GaZnSr [P63/mmc, no. 194] by r2SCAN meta-GGA → spin polarization of the current (negative for minority spin) -24 %, smallest unscreened plasma frequency for any polarisation direction 4.33 eV, ωp (maximum over directions) 4.57 eV, electron mean free path–resistivity product λρ_0 15.3 10⁻¹⁶ Ω m², ρλ along the best axis 15.0 10⁻¹⁶ Ω m², ρλ along the worst axis 16.0 10⁻¹⁶ Ω m²
tetradymite (Bi2Te2S) [R-3m], temperature: 600, bands: hse06, doping: 20 by Boltzmann transport at a constant relaxation time (r2SCAN's bands fitted to HSE06's, with spin-orbit coupling) → CRTA Seebeck coefficient α at a p-type carrier density of 10²⁰ cm⁻³ and 600 K 189 μV K⁻¹, inertial (conductivity) effective mass at 600 K with 10²⁰ holes/cm³ 0.47 m_e, Nv*K* for holes (p = 10²⁰ cm⁻³, T = 600 K) 2.9, p-type PF_max (600 K, τ = 10 fs) 26.6 μW/(cm K²), p-type PF_max (best axis, 600 K, τ = 10 fs) 30.5 μW/(cm K²), p-type power factor anisotropy at 600 K (best-axis peak over worst-axis value at the same doping) 1.6
Si2Te [Pmmn, no. 59] by vdW-DF-cx → IP of the freestanding monolayer 4.01 eV, vacuum level difference across the freestanding monolayer 0.00 eV, computed bandgap difference ΔEg (isolated layer minus bulk crystal) 0.00 eV, net magnetic moment per unit area of a freestanding monolayer 0 μB per nm², exfoliation energy 33.3 meV/Å^2
NbTiC2 [R-3m, no. 166] by r2SCAN meta-GGA → TD-DFT optical penetration depth δp at λ = 30.4 nm 10.4 nm, TD-DFT optical penetration depth δp at λ = 58.4 nm 6.2 nm, reflectivity at 30.4 nm (TDDFT) 1.32 %, reflectivity at 58.4 nm (TDDFT) 31.1 %
Mo4O11 [Pnma] by HSE06 hybrid DFT → density ρ 4.12 g/cc
GaSc3O6 [R-3, no. 148], temperature: 300, mass of: Ga, mass: 45.0 by Boltzmann equation in the hybrid HSE06, with Ga's mass set to 45 → wave-like tunneling fraction of κL at 300 K from the HSE06 Boltzmann transport equation with one element's atomic mass altered 6.53 %, 4ph share of the total scattering rate of heat-carrying phonons at 300 K (HSE06 phonon BTE, mass substitution on one element) 2.5 %, phonon mean free path at 50% cumulative lattice thermal conductivity at 300 K (BTE, HSE06, one element's mass changed) 53.3 nm, lattice thermal conductivity along the a axis at 300 K from the Boltzmann transport equation using HSE06, with the mass of one element altered 14.19 W m-1 K-1, κL along b at 300 K (BTE, HSE06, one element's mass modified) 14.19 W m-1 K-1, lattice thermal conductivity along the c axis at 300 K (BTE, HSE06) with the atomic mass of one element altered 12.91 W m-1 K-1
ordered chalcopyrite zinc tin phosphide by Boltzmann equation in r2SCAN → fraction of the phonon thermal conductivity carried by interband tunneling at 300 K (r2SCAN BTE) 0.45 %, κL,max/κL,min at 300 K (r2SCAN, BTE) 1.02, worst-direction phonon thermal conductivity kph at 300 K (Boltzmann transport, r2SCAN) 37.97 W m-1 K-1, mean relative spectral width of the phonon modes at 300 K from Boltzmann transport theory at the r²SCAN level 0.36 %, directionally averaged lattice thermal conductivity κL at 300 K from the r2SCAN phonon BTE 38.28 W m-1 K-1; vs expt.: thermal conductivity = 4.2 W/(m K) (polycrystal, 300 K, flash thermal diffusivity)
NpPd3 [Pm-3m] by r2SCAN meta-GGA → density ρ 13.15 g/cc, energy relative to competing phases 9 meV per atom, energy of cohesion 4.89 eV atom⁻¹, D(EF) 0.41 per eV per atom